Simulation summary

compound, symmetry, system, method, volume [Å³ per atom], measured
nickel, -, -, r2SCAN+rVV10, 10.4, volume = 10.94 Å³/atom (diffraction)
AlGaO3, R3m, -, r2SCAN, 10.8, -
BSiW2, P-6m2, -, PET-MAD-S 1.6 (machine-learned potential), 13.0, -
lunar caustic, R-3c, -, r2SCAN, 13.0, AgNO3 (Pbca): volume = 12.97 Å³/atom (diffraction)
Cr2MgO7Sr2, P-421m, -, PBE+U, 15.4, -
O4TaTi, P-4m2, -, RPBE, 10.9, -
Cs2F6Pd, Fm-3m, +2% uniaxial strain along [111], PET-OMAD-S (machine-learned potential), 20.3, unstrained Cs2F6Pd (Fm-3m): volume = 20.25 Å³/atom (diffraction)
Al6C10Hf3Zr3, P3m1, at 10 GPa, PET-OMat-S (machine-learned potential), 11.6, -
tungsten triselenide, P6/mmm, -, PBE, 32.9, -
AlN3Sc2, I4/mmm, -, PET-OMat-S (machine-learned potential), 10.7, -
BaCaYPO6, F-43m, -, MACE-MPA-0 (machine-learned potential), 12.7, -
MgO2Zn, P4/mmm, -1% uniaxial strain along [100], PET-OMAD-S (machine-learned potential), 9.5, -